According to SCAN, the yttrium indium bismuth carbide Y6InBiC2 in #225 has an enthalpy of formation of -0.77 eV/atom.
According to PBEsol, Zr4TiIn in P4/mmm has an average DOS within approximately ±0.2 eV of the Fermi level of 1.155 states/eV per atom, a Hill-averaged shear modulus G_H of 35.53 GPa, a Hill-averaged Young's modulus of 95.39 GPa, an elastic stiffness c11 of 160.4 GPa, an elastic stiffness c12 of 51.49 GPa and an elastic stiffness c13 of 87.50 GPa.
At the HSE06 level, the lanthanum palladium silicide LaPd3Si in #99 shows a computed VBM–CBM gap of 0.00 eV.
At the HSE06 level, intermetallic NbRh5 in #65 shows a bulk elastic modulus of 280 GPa.
According to r2SCAN, TaNbPd2 in P4/mmm has an average volume per atom of 16.1 Å³/atom.
According to HSE06, intermetallic Ti8ZnCd in #65 has a computed VBM–CBM gap of 0.00 eV.
At the PBEsol level, the barium strontium bismuth oxide BaSr3Bi2O in #71 shows an average volume per atom of 32.3 Å³/atom.
According to PET-MAD-S 1.6 (machine-learned potential), intermetallic Ru3CdAl4 in #47 has a frequency of the lowest Γ-point optical mode (negative values denote imaginary frequencies) of 108.6 cm^-1.
At the DD-RSH-CAM level, HHgOF in #62 shows a computed VBM–CBM gap of 3.70 eV.
According to SevenNet-l3i5 (machine-learned potential), intermetallic Sc2Cd in #194 has an average volume per atom of 23.3 Å³/atom.
At the EAM (force field) level, intermetallic Pt2AuCu in #99 shows a Hill-averaged shear modulus G_H of 53.35 GPa, a Hill-averaged Young's modulus of 146.8 GPa, an elastic stiffness c11 of 301.4 GPa, an elastic stiffness c12 of 151.5 GPa, an elastic stiffness c13 of 173.7 GPa and an elastic stiffness c33 of 208.6 GPa.
According to OFR2, WNi3 in Pm-3m has an enthalpy of formation of 0.12 eV/atom.
At the PBEsol level, Al4BP5 in R3m shows a frequency of the lowest Γ-point optical mode (negative values denote imaginary frequencies) of 70.18 cm^-1.
According to r2SCAN, perovskite lanthanum lutetium oxide (uniaxial [100] strain of -1%) has a frequency of the lowest Γ-point optical mode (negative values denote imaginary frequencies) of 75.43 cm^-1, a mean electronic dielectric constant ε_∞ of 4.362 and a zero-frequency electronic refractive index (directional average) of 2.089.
At the GW (G0W0@HSE06) level, the gallium aluminum nitride GaAl3N4 in #38 (+2% axial strain along [100] at fixed cross-section) shows a computed VBM–CBM gap of 4.85 eV. As measured, Al0.75Ga0.25N (alloy, wurtzite, P63mc) has a band gap of 5.25 eV (film, 300 K, deep-UV photoluminescence).
According to HSE03, Ir3Au in R-3m has a computed VBM–CBM gap of 0.00 eV.
At the MS2 level, AcAgOTe in #129 shows a CBM effective mass of 0.19 m_0.
According to PBEsol, Cd5ZnSSe5 in #146 (biaxially strained by +1% in the (0001) plane) has an average volume per atom of 26.8 Å³/atom.
According to PET-MAD-S 1.6+D3(BJ) (machine-learned potential), the magnesium cadmium mercury telluride MgCdHgTe3 in #8 has an enthalpy of formation of -0.60 eV/atom.
According to SevenNet-l3i5 (machine-learned potential), GaB3As4 in #164 has a frequency of the lowest Γ-point optical mode (negative values denote imaginary frequencies) of -62.48 cm^-1.
According to SevenNet-0+D3(BJ) (machine-learned potential), BS (boron monosulfide) in #42 (same cell size and shape as BSe) (remark: doubtful: it relaxed to a cell whose proportions differ from the given one's by over 8%) has a frequency of the lowest Γ-point optical mode (negative values denote imaginary frequencies) of 143.5 cm^-1.
According to r²SCAN+D3(BJ), rock-salt aluminum phosphide has an average volume per atom of 15.9 Å³/atom.
According to HSE12s, intermetallic YTiIr2 in #123 has an average DOS within approximately ±0.2 eV of the Fermi level of 0.642 states/eV per atom and a ⟨v_F⟩ of 3.683 10⁵ m/s.
At the PBEsol level, Na3PTe4 in #217 shows a v_L (polycrystal) of 2.514 km s⁻¹, an isotropic aggregate V_S of 1.207 km s⁻¹ and a Debye temperature Θ_D from the average sound velocity of 131.4 K.